{"formula": "B1 cadmium(II) telluride", "xc": "r2SCAN meta-GGA", "lattice constant a [Å]": 6.085, "density [g/cm³]": 7.075, "mean distance to the nearest neighbour [Å]": 3.043, "mean distance from Cd to its 6 nearest neighbours [Å]": 3.043, "measured": "CdTe (F-43m): density = 5.86 g/cm³ (300 K)"}
{"formula": "Ta2NbW3", "sg": "R-3m", "xc": "HSE06 hybrid DFT", "energy of formation [eV/atom]": 0.02}
{"formula": "tetragonal Zn2SnGeAs4", "sg": "I-4", "case": "superlattice with a 1 + 1 repeat", "xc": "PET-OMAD-S (machine-learned potential)", "remark": "doubtful: a label or description may not fit the structure that was computed", "volume [Å³/atom]": 23.7}
{"formula": "rhombohedral InBiSe2", "sg": "R-3m", "xc": "HSEsol", "calculated band gap [eV]": 0.00}
{"formula": "monoclinic TaTiSi4", "sg": "P2/c", "case": "superlattice with a 2 + 2 repeat", "xc": "optB86b-vdW", "density of states within about 0.4 eV of the Fermi level [states/eV per atom]": 0.292}
{"formula": "Cu3Au-type TiPt3", "xc": "PET-OMat-S (machine-learned potential)", "energy of formation [eV/atom]": -0.86}
{"formula": "GdZn2SiGe", "sg": "P4/mmm", "case": "1 + 1 superlattice", "xc": "DFT (PBEsol)", "density [g/cm³]": 7.297, "mean distance to the nearest neighbour [Å]": 2.592, "lattice constant a [Å]": 4.009, "lattice constant c [Å]": 11.01, "mean distance from Ge to its 5 nearest neighbours [Å]": 2.555, "mean distance from Si to its 5 nearest neighbours [Å]": 2.458}
{"formula": "tetragonal ordered Os4Al0.5Ga0.5", "sg": "P4/m", "case": "superlattice with a 1 + 1 repeat", "xc": "optPBE-vdW", "volume [Å³/atom]": 14.5}
{"formula": "orthorhombic BaCo2GaAs", "sg": "Cmme", "case": "superlattice with a 2 + 2 repeat", "xc": "PET-OMat-S (machine-learned potential)", "bulk modulus [GPa]": 60}
{"formula": "orthorhombic Ta3Ru", "sg": "Cmcm", "xc": "r2SCAN meta-GGA", "energy of formation [eV/atom]": -0.27}
{"formula": "triclinic Cd3Zn3SeSTe4", "sg": "P1", "case": "superlattice with a 2 + 2 repeat", "xc": "DFT (PBEsol)", "remark": "doubtful: the gap is so narrow that the bands may be inverted", "hole mass (harmonic mean over directions) [m_e]": 0.147}
{"formula": "zircon-type LuVO4", "sg": "I41/amd", "xc": "r2SCAN meta-GGA", "energy of formation [eV/atom]": -3.28}
{"formula": "CsCl-type ruthenium monosilicide", "xc": "rSCAN", "calculated band gap [eV]": 0.00, "measured": "RuSi (P213): band gap = 0.26 eV (electrical transport)"}
{"formula": "orthorhombic CoPdSi2", "sg": "Pmn21", "case": "superlattice with a 2 + 2 repeat", "xc": "r2SCAN meta-GGA", "density of states within about 0.4 eV of the Fermi level [states/eV per atom]": 0.295}
{"formula": "C15 ZrV2", "sg": "Fd-3m", "xc": "DFT (PBEsol)", "Poisson's ratio (Hill average)": 0.457, "longitudinal speed of sound in a polycrystal [km/s]": 5.019, "transverse speed of sound in a polycrystal [km/s]": 1.418, "elastic Debye temperature [K]": 191.5, "measured": "Debye temperature = 230 K (from the room-temperature elastic constants, on a polycrystal)"}
{"formula": "hexagonal HgAs2", "sg": "P63/mmc", "xc": "DFT (PBEsol)", "volume [Å³/atom]": 23.2}